* AlSbO4 (space group P-42_1m): hybrid DFT (HSE06) calculated band gap E_g 3.7 eV
* Ba2AgAu6 (space group Pm): DFT (r2SCAN) magnetic moment 0.0 Bohr magnetons per atom
* TmFePd6 (space group Fm-3m): DFT (r2SCAN) (remark: 4f moments left out) maximum local magnetic moment 3.65 μB, μ_0M 0.40 T, magnitude of the spin polarization at the Fermi level 25 %, FM stabilisation energy against the most favourable competing order 14 meV per magnetic atom
* CrMoF7 (space group P-1): r2SCAN+U+rVV10 cell volume per atom 12 A^3/atom
* TeO2 (space group Pnma): hybrid DFT (HSE06) calculated band gap E_g 4.3 eV [observed: TeO2 (P41212): band gap = 3.58 eV (powder, 295 K, diffuse reflectance)]
* RhPtInSb (space group Pmma): r2SCAN+rVV10 shear modulus μ 47.8 GPa, modulus of elasticity in tension 130 GPa
* Cu2Mn3Se4 (space group P-43m), (110) face: DFT (r2SCAN) surface formation energy 0.5 J/m²
* Li3SrCuS3 (space group R3m): DFT (r2SCAN) cell volume per atom 18 A^3/atom
* CoZn2In (space group P-421m): PET-OMat, harmonic, on a structure that the potential relaxed and DFT didn't lowest zone-center optical phonon frequency (MLIP, imaginary shown as negative) 52 1/cm, highest Γ-point phonon frequency without LO-TO splitting (machine-learning potential) 294 1/cm, lowest phonon frequency at cell-doubling wavevectors from a machine-learning potential (negative if imaginary) 47 1/cm, most negative phonon frequency (MLIP, 0 if no imaginary modes) 0 1/cm, upper limit of the phonon spectrum predicted by an ML potential 294 1/cm, mean phonon frequency ⟨ω⟩ (MLIP) 141 1/cm
* In2Al3N5 (space group P2_1): DFT (r2SCAN) cell volume per atom 12 A^3/atom
* CoScVO4 (space group Imma): r2SCAN+U magnetic moment 0.1 Bohr magnetons per atom
* Co2SiB (space group P2_1): DFT (r2SCAN) compression modulus 246 GPa